Simulation summary

PBE predicts that TaVSi<sub>4</sub> [P2] (+2% biaxial strain in the (100) plane, other dimensions held) has a density of states within about 0.4 eV of the Fermi energy of 0.397 states/eV per atom.

Measurements on BaSnP2O8 (C2/m) find an optical gap of 3.65 eV (UV absorption edge, UV-Vis absorption). HSEsol gives BaSnP2O8 [C2/m] a calculated lowest direct bandgap of 5.893 eV.

rSCAN gives Ru<sub>5</sub>CuAl<sub>6</sub> [Cmmm] a density of states within about 0.4 eV of the Fermi energy of 0.455 states/eV per atom.

WC gives La<sub>2</sub>ScIn<sub>9</sub> [P-3m1] (+2% biaxial strain in the (0001) plane) a calculated band gap of 0.00 eV.

Experimentally, NbN (Fm-3m) has a volume of 10.47 Å³/atom (diffraction). revPBE gives δ-NbN an atomic volume of 11.0 Å3/atom.

PBE gives Ag<sub>2</sub>CuIn [P4/mmm] (at 16 GPa) a density of states within about 0.2 eV of the Fermi energy of 0.265 states/eV per atom.

rev-vdW-DF2 predicts that CuGeSb2Te5 [P3m1] (-1% uniaxial strain along [1-100]) has an a-axis length of 4.165 Å, a length of lattice vector c of 16.72 Å, a ρ<sub>calc</sub> of 6.675 g cm⁻³, an average nearest-neighbour interatomic distance of 2.892 Å, a distance from germanium to the closest atom in its first coordination shell of 2.930 Å and a largest Ge–ligand distance in the first coordination shell of 2.999 Å.

PBE+D3(BJ) predicts that HfSSe [P-6m2] (remark: doubtful) has a density of states within about 0.2 eV of the Fermi energy of 0.148 states/eV per atom.

PBEsol predicts that Mg<sub>4</sub>SSe<sub>2</sub>Te [Cm] has an atomic volume of 26.8 Å3/atom.

r2SCAN gives CsCl-type AgLa [Pm-3m] (+1% biaxial strain in the (001) plane) a density of states within about 0.2 eV of the Fermi energy of 0.887 states/eV per atom and a mean Fermi speed of 5.195 10⁵ m/s.

revTPSS gives an ultrathin sheet of ordered In<sub>0.5</sub>Ga<sub>0.5</sub>Te (remark: doubtful) an IP of 5.42 eV.

PBE+D3(BJ) predicts that Ta<sub>2</sub>WMoS<sub>8</sub> [Cm] (+2.4% biaxial strain in the (001) plane) has an atomic volume of 18.7 Å3/atom.